First-principles data

PBE+D3(BJ) predicts that the Ta_W× defect in TaWS₄ (P-6m2) (24-atom cell) has a mean outward shift of the defect site's first shell of neighbours of 0.027 Å and a largest shift of a host atom of 0.029 Å.

PBEsol gives the RuCoGeSi (100) surface (P2₁) (4.6 Å film) a surface energy of 2.26 J/m².

rSCAN gives a nanosheet of BN (P-6m2) (1 layer) a calculated band gap of 5.22 eV. Experiment gives BN (P-6m2) an optical gap of 5.83 eV (film, 1 layer, UV-vis absorption).

HSE06@PBE gives the MgZnO₂ (010) surface (Pmc2₁) (5.7 Å film) a calculated smallest direct gap of 4.057 eV. As measured, MgZnO2 (alloy, P63mc) has a band gap of 4.5 eV (film).

r2SCAN predicts that Hg substituting for Al in ThAl4C4 (I4/m) (1 in 12) has a density of states within about 0.4 eV of the Fermi level of 0.267 states/eV per atom.

r2SCAN gives the Vac_Ti× defect (next to 2 Ge and 8 Si) in Ti₂GeSi₃ (C2) (36-atom cell, from the pure elements) (remark: doubtful: it includes the strain energy of another functional's geometry) a defect formation energy of 3.78 eV.

PBEsol predicts that the HfZrO₄ (010) surface (Pc) (5.2 Å film) has an ionization potential of 7.34 eV.

PBE+D3(BJ) predicts that the (11-20) surface of Ga2AuBi3 (P6/mmm) (10.9 Å film) (remark: doubtful) has a density of states within about 0.2 eV of the Fermi level of 0.383 states/eV per atom.

PBEsol predicts that the CeAgSb₂ (100) surface (P4/nmm) (6.5 Å film) has a mean distance to the nearest neighbour of 2.934 Å, a distance between the film's outermost nuclei of 4.583 Å and a shortest distance between two atoms of 2.738 Å.

AM05 gives wurtzite CdTe a calculated band gap of 0.66 eV. When CdTe (P63mc) is measured, the band gap is 1.47 eV (film, UV-Vis absorption).

PBEsol gives Cd2Mn3Te5 (Cm) (remark: not the ground state) a largest spin moment on one atom of 4.309 μB.

PBE predicts that the NbMoN₂ (11-20) surface (P6₃/mmc) (4.4 Å film) has a work function of 3.83 eV.

r²SCAN+rVV10 predicts that the Vac_Te× defect in MnTe (P6₃/mmc) (32-atom cell) (remark: not the ground state) has a density of states within about 0.4 eV of the Fermi level of 0.473 states/eV per atom, a spin polarisation near the Fermi level of 3.11 %, a net spin moment of the cell of 68.81 μB and a largest spin moment on one atom of 4.142 μB.

SCAN predicts that the beta-TaNO (001) surface (5.1 Å film) (remark: doubtful: it includes the strain energy of another functional's geometry) has a surface energy of 1.57 J/m².

r²SCAN+D3(BJ) predicts that a nanosheet of WMoSe₄ (C2/m) (2 layers) has a cleavage energy of 0.47 J/m².

PBE gives monoclinic CuF₂ (P2₁/c) a lattice constant a of 3.356 Å, a lattice constant b of 4.690 Å, a lattice constant c of 5.398 Å, a density of 4.602 g/cm³, a mean distance to the nearest neighbour of 1.926 Å and a β of the conventional cell of 120.4 °. In experiments on CuF2 (P21/c), a = 3.294, b = 4.568, c = 5.358 Å (4.2 K, neutron powder diffraction, on the paper's own axes) and the density is 4.85 g/cm³.

EAM (force field) predicts that the Mg₃Au (0001) surface (P6₃/mmc) (12.8 Å film) has a surface energy of 0.36 J/m².

LDA predicts that the PtNiGe₂ (100) surface (Pmn2₁) (3.6 Å film) has a density of states within about 0.4 eV of the Fermi level of 0.503 states/eV per atom.

PBE gives the SiGe (11-20) surface (P-3m1) (7.9 Å film, hydrogen-capped) an ionization potential of 4.77 eV.

r²SCAN+rVV10 gives the α-Ga₂O₃ (0001) surface (4.5 Å film) a calculated smallest direct gap of 2.895 eV. Experimentally, bulk Ga2O3 (α (corundum), R-3c) has a smallest direct gap of 5.3 eV.

PBEsol gives a nanosheet of Bi₃SbSe₂Te₄ (remark: doubtful) an electron affinity of 4.52 eV.

PBEsol predicts that the (100) surface of LaCuOSe (P4/nmm) (8.0 Å film) has an ionization potential of 3.67 eV.

SCAN predicts that W substituting for Mo in Mg2MoN2Cl (P-6m2) (1 in 4) (remark: doubtful) has a density of states within about 0.4 eV of the Fermi level of 0.380 states/eV per atom.

LDA gives the VMoN₂ (10-10) surface (P6₃/mmc) (4.8 Å film) (remark: doubtful: it includes the strain energy of another functional's geometry) a surface energy of 2.96 J/m².

EAM (force field) predicts that CoCuAl (P3m1) (remark: doubtful: it relaxed to a cell whose proportions differ from the given one's by over 8%; without LO-TO splitting) has a top optical phonon of 262 cm⁻¹.

PBE gives Ge₃Si₃N₈ (C2) a calculated widest gap near the Fermi level of 3.016 eV and a calculated gap between filled and empty levels of 3.016 eV.

PBEsol gives the Vac_Pt× defect in L12 Pt₃Fe (32-atom cell) a density of states within about 0.4 eV of the Fermi level of 0.983 states/eV per atom, a spin polarisation near the Fermi level of -31.17 %, a net spin moment of the cell of 33.75 μB and a largest spin moment on one atom of 3.290 μB.

PBE predicts that the ScIn₃Te₄ (100) surface (I-42m) (8.3 Å film) has a calculated smallest direct gap of 0.759 eV.

PBE predicts that the In₂GaP₃ (100) surface (I-4m2) (6.1 Å film) has an electron affinity of 4.67 eV.

PBEsol predicts that a neutral Re vacancy (site 2 of 2) in WRe3B8 (Cm) (24-atom cell) has a mean outward shift of the defect site's first shell of neighbours of 0.005 Å and a largest shift of a host atom of 0.048 Å.

SevenNet-0 (machine-learned potential) predicts that KBiS₂ (P4/mmm) has a volume of 26.3 Å³ per atom. In experiments on KBiS2 (R-3m), the volume is 27.18 Å³/atom (293 K, diffraction).

HSEsol gives the In_Ge defect in a sheet of SnGeSe₄ (25% In) (remark: doubtful: the k-mesh, or the interpolation on it, may be too coarse) a calculated widest gap near the Fermi level of 0.598 eV, a calculated gap between filled and empty levels of 0.183 eV, a net spin moment of the cell of 1 μB and a largest spin moment on one atom of 0.070 μB.